Simulation summary

We ran PET-OMat-S (machine-learned potential) on Be2MgCdSe4 [I-4] and found that its c44 is 38.22 GPa, its Poisson's ratio (Hill) is 0.285, its polycrystalline longitudinal sound velocity is 4.662 km s⁻¹, its speed of sound (shear waves, polycrystal) is 2.558 km s⁻¹ and its elastic-constant Debye temperature TD is 302.2 K. We ran GGA-PBEsol on CdHgZn2S4 [R3m] (remark: without LO-TO splitting) and found that its ω_max(Γ) is 333 cm-1. We ran r²SCAN0 on La3Au3SbP2H3 [R3] and found that its computed bandgap energy is 1.37 eV. When NbTaW2Mo4 [P4/mmm] is calculated with GGA-PBEsol, the lowest optical-branch frequency at the BZ center (negative for an imaginary mode) is 119.6 cm-1, the phonon-limited in-plane resistivity ρab at room temperature is 5.385 micro-ohm cm, the c-axis electron-phonon resistivity at room temperature is 5.374 micro-ohm cm, the electron-phonon coupling strength λ is 0.270 and the electronic mean free path ℓ at room temperature is 15.88 nm. We ran HISS+SOC on AuCu2VSe4 [P-42m] (remark: without LO-TO splitting) and found that its ω_max(Γ) is 353 cm-1. When D03 Mn3Ga [Fm-3m] is calculated with r²SCAN-L (remark: not the ground state), the E_f is -0.07 eV atom⁻¹. When LiO [C2/m] (pressure: 6 GPa) is calculated with HSE, the computed bandgap energy is 5.14 eV. In experiments on LiO (P63/mmc) at ambient pressure, the optical gap is 3.0 eV (powder, 295 K, UV/Vis diffuse reflectance). We ran DFT-LDA on half-Heusler TiCoAs and found that its Hill shear modulus is 102.2 GPa, its E_Hill is 260.8 GPa, its c11 is 324.9 GPa, its c12 is 129.4 GPa and its c44 is 105.2 GPa. We ran GGA-PBEsol on BaGeTeO6 [P-6c2] and found that its c33 is 125.5 GPa, its c44 is 32.68 GPa, its Poisson's ratio (Hill) is 0.308, its polycrystalline longitudinal sound velocity is 5.421 km s⁻¹, its speed of sound (shear waves, polycrystal) is 2.857 km s⁻¹ and its elastic-constant Debye temperature TD is 389.2 K. When Hf2PtSe3STe2 [Cm] (+2% (001) biaxial strain) is calculated with r²SCAN+D3(BJ), the lowest optical-branch frequency at the BZ center (negative for an imaginary mode) is 47.69 cm-1. When ScInSe3 [P21/m] is calculated with r²SCAN+D3(BJ)+SOC, the E_f is -1.31 eV atom⁻¹. When InMnVBr6 [P312] is calculated with SevenNet-l3i5 (machine-learned potential) (remark: without LO-TO splitting), the ω_max(Γ) is 218 cm-1. When Sc2HfTe4 [Cmmm] is calculated with HSE12, the density of states within about 0.2 eV of the Fermi energy is 0.395 states/eV per atom. When NbAuLi [Cmme] (pressure: 9 GPa) is calculated with r²SCAN, the lowest optical-branch frequency at the BZ center (negative for an imaginary mode) is 50.56 cm-1. We ran SevenNet-0 (machine-learned potential) on Cu2ZnPbS4 [I-42m] (remark: without LO-TO splitting) and found that its ω_max(Γ) is 268 cm-1. When InGaP2 [P3m1] is calculated with GGA-PBEsol, the cell volume per atom is 22.6 A^3/atom.